Simulation summary

HSE06 predicts that CuAl3Sb2Te2 (Pmc21) has a calculated band-gap energy of 1.66 eV.

TASK gives TiSnO3 (R3m) a calculated band-gap energy of 2.13 eV. As measured, TiSnO3 (R-3) has a band gap of 1.82 eV (powder, diffuse reflectance).

HSE06 predicts that Tl4MgTe7 (P-421m) has a calculated band-gap energy of 0.00 eV.

HSE06 predicts that CsGe (P$\bar{4}$3n, cubic) has a calculated band-gap energy of 1.95 eV.

evGW0 gives RhIrSe$_3$ (R$\bar{3}$, rhombohedral) a calculated band-gap energy of 0.80 eV.

r²SCAN+rVV10 gives NaSbTe$_2$ (R$\bar{3}$m, rhombohedral) a calculated band-gap energy of 0.96 eV. As measured, NaSbTe2 (alloy, Fm-3m) has a band gap of 0.47 eV.

r²SCAN+rVV10 gives ScSeBr (Pmmn, orthorhombic) a calculated band-gap energy of 1.78 eV.

HSE06 predicts that Zn$_2$AsP (Pca2$_1$, orthorhombic) has a calculated band-gap energy of 1.08 eV.

HSE06 gives (NH$_4$)$_2$K$_{10}$NaZn$_6$RhF$_{28}$ (P1, triclinic) a calculated band-gap energy of 4.54 eV.

HSE06 predicts that Zn$_5$Ga$_9$Ge$_5$BN$_{20}$ (I$\bar{4}$, tetragonal) has a calculated band-gap energy of 3.14 eV.

HSE06 gives TiGeO$_4$ (Pmmm, orthorhombic) a calculated band-gap energy of 3.11 eV.

r2SCAN predicts that Tc$_8$GeSi (Amm2, orthorhombic) has a calculated band-gap energy of 0.00 eV.

HSE06 gives Sr$_3$Pt$_3$As$_2$ (R$\bar{3}$m, rhombohedral) a calculated band-gap energy of 0.00 eV.

r²SCAN+U predicts that Pb2TiVO6 (P4mm) has a calculated band-gap energy of 1.92 eV.

r2SCAN gives Y5Bi3O12 (I213) a calculated band-gap energy of 3.35 eV.

HSE06 predicts that V$_5$O$_4$S (P6$_3$/mmc, hexagonal) has a calculated band-gap energy of 2.86 eV.